Computed values

compound & space group & system & expt. & method & remark & result \\
\hline
ordered Mg$_{0.25}$Zn$_{0.75}$Te & P3m1, No. 156 & - & - & BLYP & - & formation energy -0.63 eV/atom \\
Au$_2$AgIn & I4/mmm, No. 139 & - & - & HSE06 hybrid DFT & doubtful: it includes the strain energy of another functional's geometry & formation energy -0.14 eV/atom \\
Bi2O2ClI & P4mm & - & - & DFT (PBEsol) & - & polarization-averaged long-wavelength refractive index 2.656; extraordinary minus ordinary refractive index -0.425 \\
Sc2In2AlN5 & C2/m & - & - & PET-OMat-S (machine-learned potential) & - & formation energy -0.84 eV/atom \\
BaAl2Se2Te2 & Cccm & +1% uniaxial strain along [100] & - & DFT (PBEsol) & - & total (electronic + ionic) dielectric constant 10.3 \\
CdI2-type VTe$_2$ & - & -1.5% isotropic strain within the (0001) plane & - & r2SCAN+D3(BJ) & - & density of states N(E) averaged over approximately E$_F$ ± 0.2 eV 0.679 states/eV per atom; average Fermi velocity 2.366 10⁵ m/s; spin polarization near the Fermi level 73.79 %; largest single-site spin moment (m$_{max}$) 1.614 Bohr magnetons; strain energy 3.005 meV per atom; half-trace of the in-plane stress tensor (compression negative) -1.057 GPa \\
SrPdAu$_4$ & F$\bar{4}$3m, No. 216 & - & - & DFT (PBEsol) & - & ν$_{VRH}$ 0.362; speed of sound (longitudinal, polycrystalline) 3.458 km/s; isotropic aggregate V$_S$ 1.607 km/s; Debye temperature Θ$_D$ from the average sound velocity 200.3 K \\
ordered InSe$_{2.5}$S$_{0.5}$ & P1, No. 1 & [001] axis strained uniaxially by +1% & - & HSE06+D3(BJ) & - & calculated direct band gap 1.476 eV; strain energy 0.270 meV per atom; uniaxial stress (tension positive) 0.315 GPa \\
CaAl$_2$PtPb & Fmm2, No. 42 & - & - & SevenNet-0 (machine-learned potential) & doubtful: it relaxed to a cell whose proportions differ from the given one's by over 8% & atomic volume 22.4 A^3/atom \\
NaBaSF & P4/nmm & +1.2% uniaxial strain along [001] & - & DFT (PBEsol) & - & strain energy 0.426 meV per atom; uniaxial stress (tension positive) 0.526 GPa \\
ScAlO$_3$ & Pmn2$_1$, No. 31 & - & - & DFT (PBEsol) & - & average electron effective mass 0.58 m0 \\
hexagonal CdSe & - & -1.5% isotropic strain within the (0001) plane & unstrained CdSe (P63mc): band gap = 1.8 eV (295 K) & r2SCAN0 & - & calculated direct band gap 2.590 eV \\
Ga4SeTe5 & R-3m & on the lattice of Sb4SeTe5 & - & r2SCAN+rVV10 & - & density of states N(E) averaged over approximately E$_F$ ± 0.2 eV 0.605 states/eV per atom \\
CuSiP$_2$ & P$\bar{4}$m2, No. 115 & - & - & PET-OMat-S (machine-learned potential) & - & G$_{VRH}$ 39.85 GPa; Hill-averaged Young's modulus 104.5 GPa; single-crystal elastic constant C11 139.0 GPa; single-crystal elastic constant C12 53.55 GPa; single-crystal elastic constant C13 73.38 GPa; single-crystal elastic constant C33 155.2 GPa \\
Ag$_2$CdSiS$_4$ & Pmn2$_1$, No. 31 & +0.8% isotropic strain within the (010) plane & unstrained Ag2CdSiS4 (Pmn21): band gap = 2.56 eV (powder, diffuse reflectance) & r2SCAN meta-GGA & - & calculated direct band gap 1.500 eV \\
WGe$_2$ & P6$_2$22, No. 180 & - & - & DFT-LDA & - & density of states N(E) averaged over approximately E$_F$ ± 0.4 eV 0.333 states/eV per atom \\
Ca$_3$CdO$_4$ & Pmmm, No. 47 & - & - & r2SCAN meta-GGA & - & atomic volume 13.5 A^3/atom \\
LaLuV$_2$O$_8$ & I$\bar{4}$m2, No. 119 & - & - & optB88-vdW & doubtful: it includes the strain energy of another functional's geometry & formation energy -3.33 eV/atom \\
ordered Sc$_{0.25}$In$_{0.25}$Al$_{0.5}$N & P$\bar{4}$m2, No. 115 & - & - & DFT (PBEsol) & - & single-crystal elastic constant C13 141.6 GPa; single-crystal elastic constant C33 217.7 GPa; single-crystal elastic constant C44 88.57 GPa; ν$_{VRH}$ 0.323; speed of sound (longitudinal, polycrystalline) 7.600 km/s; isotropic aggregate V$_S$ 3.890 km/s \\
Sr2PdAgP2 & P-6m2 & - & - & r2SCAN-L & - & density of states N(E) averaged over approximately E$_F$ ± 0.2 eV 0.235 states/eV per atom \\
RbScGeCl6 & P312 & -2.25% biaxial strain in the (10-10) plane & - & DFT (PBEsol) & - & strain energy 1.818 meV per atom; half-trace of the in-plane stress tensor (compression negative) -0.426 GPa \\
Hf$_2$NbCN$_2$ & I4/mmm, No. 139 & - & - & SCAN & - & atomic volume 11.4 A^3/atom \\
ordered In$_{0.75}$Ga$_{0.25}$P$_{0.75}$As$_{0.25}$ & Cm, No. 8 & - & - & DFT-LDA & - & calculated band-gap energy 0.15 eV \\
SnHgTeSe & Cm & - & - & PBEsol+U & - & calculated band-gap energy 0.26 eV \\